LaPtSi (I41md): calculated and measured properties

Band gap. Calculations give 0.00 eV with r2SCAN+SOC, 0.00 eV with HSEsol, 0.00 eV with hybrid DFT (HSE06), 0.00 eV with HSE12, 0.00 eV with DFT (LDA), 0.00 eV with DFT (PBE), 0.00 eV with WC, 0.00 eV with r2SCAN+rVV10, 0.00 eV with DFT (r2SCAN), 0.00 eV with SCAN+rVV10, 0.00 eV with vdW-DF-cx, 0.00 eV with MS1, 0.00 eV with DFT (PBEsol) and 0.00 eV with rev-vdW-DF2. In the lab it is 0 eV (tI12, a metal, no gap).

Electron-phonon coupling. Calculations give 0.84 with linear response in PBEsol. Measurements give 0.61 (polycrystal, by McMillan's formula, from Tc and the calorimetric Debye temperature).

Lattice constant a. Calculations give 4.279 Å with DFT (PBE), 4.28 Å with DFT (r2SCAN) and 4.212 Å with DFT (LDA). Experiment gives 4.25 Å (polycrystal, powder XRD), 4.249 Å (LaPtSi type) and 4.247 Å (powder XRD).

Resistivity at 300 K. Calculations give 117.8 μΩ cm with DFT (r2SCAN). Measurements give 230 μΩ cm (polycrystal, 300 K, four-probe a.c. bridge).